DFT results

With HSE06@PBE, we obtain for BiCl3 in C2/m, #12 a calculated bandgap of 4.02 eV. With GGA-PBE, we obtain for ordered Mg0.5Cd0.5S in P3m1, #156 a calculated bandgap of 1.92 eV. Calculations on Ag2CeYSe4 in C2/m, #12 with GGA-PBEsol yield a calculated bandgap of 0.00 eV. Calculations on a two-dimensional structure of BiSb5Te9 (in-plane uniaxial ε = +1%, ⊥ shortest lattice translation) with HSE06@PBE yield a calculated bandgap of 1.02 eV. When CuInSe2 (I-42d) is measured, the band gap is 1.04 eV (chalcopyrite, single crystal, 300 K, spectroscopic ellipsometry). With PBE0+D3(BJ), we obtain for α-CuInSe2 a calculated bandgap of 1.24 eV. Measurements on unstrained ZrO2 (tetragonal, P42/nmc) find a band gap of 5.8 eV. With GGA-PBEsol, we obtain for tetragonal ZrO2 (biaxial ε_∥ = -1.2%, (001) plane) a calculated bandgap of 4.06 eV. With HSE06@PBE, we obtain for Ga2InN3 in R3, #146 (+1.6% [0001] uniaxial strain) a calculated bandgap of 1.81 eV. With AM05, we obtain for YAgMg in P-62m, #189 a calculated bandgap of 0.00 eV.